Simulation summary

Within DFT (r2SCAN), Mg2CuInS4 [I-42m] is found to have a lattice constant a of 5.605 Å, a lattice constant c of 11.15 Å, a density of 3.369 g/cm³ and a mean distance to the nearest neighbour of 2.378 Å.

Within DFT (r2SCAN), hexagonal Ti3Sn (-2% (0001) biaxial strain) is found to have a lattice constant a of 5.773 Å, a lattice constant c of 4.811 Å, a density of 6.274 g/cm³, a mean distance to the nearest neighbour of 2.869 Å, a shortest distance from Ti to its first shell of neighbours of 2.863 Å and a longest distance from Ti to its first shell of neighbours of 2.934 Å. Measurements on unstrained Ti3Sn (P63/mmc) find a density of 6 g/cm³. Measurements on unstrained Ti3Sn (hexagonal D0_19, P63/mmc) find a = 5.916, c = 4.764 Å (literature value).

As9Se4S2 [P-1] was studied in DFT (r2SCAN), where its lattice constant a equals 6.397 Å, its lattice constant b equals 6.608 Å, its lattice constant c equals 9.557 Å, its density equals 5.083 g/cm³ and its mean distance to the nearest neighbour equals 2.431 Å.

ZrSnPt2Se8 [P2/m] was studied in r²SCAN+rVV10, where its lattice constant a equals 5.979 Å, its lattice constant b equals 3.776 Å, its lattice constant c equals 12.67 Å, its density equals 7.151 g/cm³ and its mean distance to the nearest neighbour equals 2.563 Å.